{"formula": "VTiNbO6", "sg": "No. 8", "case": "(001) biaxial strain, ε = -1.5%", "xc": "PBE", "length of lattice vector a [angstrom]": 14.30, "cell parameter along the b axis [angstrom]": 2.976, "c-axis length [angstrom]": 4.904, "mass density [g/cc]": 4.583, "mean nearest-neighbour distance [angstrom]": 1.944, "shortest center-to-vertex distance in the O coordination polyhedron [angstrom]": 1.867}
{"formula": "CsK2NiF5", "sg": "No. 127", "xc": "r2SCAN", "highest spin magnetic moment among all atomic sites [Bohr magnetons]": 1.720}
{"formula": "Ca2AuN", "sg": "No. 225", "case": "at 2.5 GPa", "xc": "LAK", "CBM effective mass [m0]": 0.18}
{"formula": "YScSi2O7", "sg": "No. 5", "case": "C2-type order, 100% pairs of dissimilar atoms", "xc": "PBE", "average volume per atom [Å^3/atom]": 12.5}
{"formula": "L10 iron palladium", "sg": "No. 123", "case": "spin-polarized, FM", "xc": "WC", "DOS within ~0.4 eV of E_F [states/eV per atom]": 0.731, "near-E_F spin polarization [%]": -57.34, "highest spin magnetic moment among all atomic sites [Bohr magnetons]": 2.920, "observed": "FePd (P4/mmm): ordered moment = 3.01 μB (for Fe, extrapolated from room temperature to 0 K, by neutron diffraction)"}
{"formula": "HfSnS4", "sg": "I212121", "xc": "r2SCAN", "mass density [g/cc]": 4.800, "mean nearest-neighbour distance [angstrom]": 2.486, "length of lattice vector a [angstrom]": 7.115, "cell parameter along the b axis [angstrom]": 7.130, "c-axis length [angstrom]": 23.21}
{"formula": "SnGeSi2O8", "sg": "No. 143", "xc": "r2SCAN", "hole eff. mass (directional harmonic avg.) [m0]": 2.555}
{"formula": "Zr2Ti2Si3Ge", "sg": "Pm", "xc": "PET-OMat-S (machine-learned potential)", "G_H [GPa]": 78.81, "Young's modulus E in the Hill approximation [GPa]": 198.0}
{"formula": "IrAl3", "sg": "No. 166", "case": "under uniaxial strain of -2.4% in the [1-100] direction", "xc": "r2SCAN", "length of lattice vector a [angstrom]": 2.830, "c-axis length [angstrom]": 25.31, "mass density [g/cc]": 7.636, "mean nearest-neighbour distance [angstrom]": 2.611, "shortest center-to-vertex distance in the Al coordination polyhedron [angstrom]": 2.560, "distance from Al to its farthest first-shell neighbor [angstrom]": 2.894}
{"formula": "zinc-blende Si0.5Ge0.5", "case": "(001) biaxial strain, ε = -0.5%", "xc": "PBE", "strain energy E_s [meV/atom]": 0.498, "mean in-plane stress σ_∥ (positive = tensile) [GPa]": -0.730}
{"formula": "YLuSi2O7", "sg": "C2/m", "xc": "r2SCAN", "CBM effective mass [m0]": 0.51}
{"formula": "Al4O4TeSe", "sg": "Cmmm", "xc": "LAK", "remark": "doubtful: it includes the strain energy of another functional's geometry", "enthalpy of formation [eV/atom]": -1.81}
{"formula": "thallium monoselenide", "sg": "No. 194", "case": "(0001) biaxial strain, ε = +1%", "xc": "r2SCAN", "average volume per atom [Å^3/atom]": 33.6, "observed": "unstrained TlSe (I4/mcm): volume = 28.02 Å³/atom (diffraction)"}
{"formula": "Ba2RuTaO6", "sg": "No. 225", "xc": "PBEsol", "DOS within ~0.2 eV of E_F [states/eV per atom]": 0.352, "near-E_F spin polarization [%]": -74.47, "highest spin magnetic moment among all atomic sites [Bohr magnetons]": 0.733}
{"formula": "Cs4H4Se3SO16", "sg": "P1", "case": "+2.25% shear strain between [100] and [010]", "xc": "PBEsol", "CBM effective mass [m0]": 0.75}
{"formula": "GeSi5", "sg": "No. 156", "case": "(0001) biaxial strain, ε = +0.75%", "xc": "MS2", "strain energy E_s [meV/atom]": 1.655, "mean in-plane stress σ_∥ (positive = tensile) [GPa]": 1.702}